Computed values

At the optB88-vdW level, the (110) surface of Ti2AgIn (space group P4mm) (7.0 Å film) (remark: doubtful: it includes the strain energy of another functional's geometry) shows a specific surface energy of 1.3 J/m².
According to PET-OMat-S (machine-learned potential), the tin(II) sulfide (010) surface (space group Pnma) (4.0 Å thin film) has a specific surface energy of 0.2 J/m².
According to PET-OMat-S (machine-learned potential), the PdNiSi2 (010) surface (space group Pmn2_1) (10.7 Å thin film) has a specific surface energy of 1.5 J/m².
According to LDA, the YSc2InN4 (100) surface (space group I-4m2) (6.9 Å thin film) (remark: doubtful: it includes the strain energy of another functional's geometry) has a specific surface energy of 1.3 J/m².
At the r²SCAN level, the (100) surface of lautite (CuAsS) (space group Pnma) (5.6 Å thin film) (remark: doubtful: it includes the strain energy of another functional's geometry) shows a specific surface energy of 0.5 J/m².
At the PET-OMat-S (machine-learned potential) level, the ordered Ta0.5Nb0.5P2 (010) surface (space group Cm) (4.9 Å thin film) shows a specific surface energy of 1.7 J/m².
At the GGA-PBE level, the beta-diniobium nitride (11-20) surface (space group P-31m) (5.2 Å thin film) shows a specific surface energy of 2.8 J/m².
At the PET-OMAD-S (machine-learned potential) level, the C40 niobium disilicide (0001) surface (space group P6_222) (8.8 Å thin film) shows a specific surface energy of 2.1 J/m².
At the r2SCAN+rVV10 level, the ullmannite-type PdSbS (001) surface (9.4 Å thin film) (remark: doubtful: it includes the strain energy of another functional's geometry) shows a specific surface energy of 0.7 J/m².
According to EAM (force field), the TaWMo (010) surface (space group Fmm2) (9.2 Å thin film) has a specific surface energy of 2.3 J/m².
At the GGA-PBE level, the BaLaGaO4 (100) surface (space group I4mm) (7.9 Å thin film) shows a specific surface energy of 0.8 J/m².
At the GGA-PBE level, the FeB-type hafnium monosilicide (100) surface (10.2 Å thin film) (remark: doubtful: it includes the strain energy of another functional's geometry) shows a specific surface energy of 2.5 J/m².
According to GGA-PBE, the MgScGaO4 (11-20) surface (space group R3m) (4.9 Å thin film) (remark: doubtful: it includes the strain energy of another functional's geometry) has a specific surface energy of 1.2 J/m².
According to GGA-PBE, the (0001) surface of alpha-quartz SiO2 (space group P3221) (5.5 Å film) (remark: doubtful: it includes the strain energy of another functional's geometry) has a specific surface energy of 2.2 J/m². When SiO2 (quartz, P3121) is measured, the mean surface energy is 0.78 J/m² (powder).
According to LDA, the ordered Ta0.5Nb0.5C (11-20) surface (space group P-6m2) (3.7 Å thin film) has a specific surface energy of 2.5 J/m².
According to AM05, the Pb2SnSe2Te (010) surface (space group Imm2) (9.3 Å thin film) (remark: doubtful: it includes the strain energy of another functional's geometry) has a specific surface energy of 0.2 J/m².
At the r²SCAN level, the SrCu2N2 (110) surface (space group P2/m) (7.5 Å thin film) shows a specific surface energy of 0.3 J/m².
According to revPBE, the CsCl-type LiAg (110) surface (space group Pm-3m) (9.0 Å thin film) has a specific surface energy of 0.6 J/m².
According to PW91, the (010) surface of BaSe2 (space group C2/c) (12.0 Å film) (remark: doubtful: it includes the strain energy of another functional's geometry) has a specific surface energy of 0.5 J/m².
According to PET-MAD-S 1.6 (machine-learned potential), the VGe2Sb (11-20) surface (space group R3m) (3.6 Å thin film) has a specific surface energy of 0.8 J/m².
At the GGA-PBEsol level, the rocksalt titanium mononitride (001) surface (space group Fm-3m) (10.6 Å thin film) (remark: doubtful: it includes the strain energy of another functional's geometry) shows a specific surface energy of 1.6 J/m².
At the GGA-PBE level, the (010) surface of GeSiN2O (space group Cm) (6.0 Å film) shows a specific surface energy of 1.8 J/m².
According to revPBE, the ordered W0.5Mo0.5Si2 (100) surface (space group C2/m) (15.6 Å thin film) (remark: doubtful: it includes the strain energy of another functional's geometry) has a specific surface energy of 2.4 J/m².
At the AM05 level, the (001) surface of bcc Fe (space group Im-3m) (5.6 Å film) (remark: doubtful: it includes the strain energy of another functional's geometry) shows a specific surface energy of 3.3 J/m². Measurements on Fe (Im-3m) find a mean surface energy of 2.475 J/m² (extrapolated to 0 K, from the liquid's surface tension).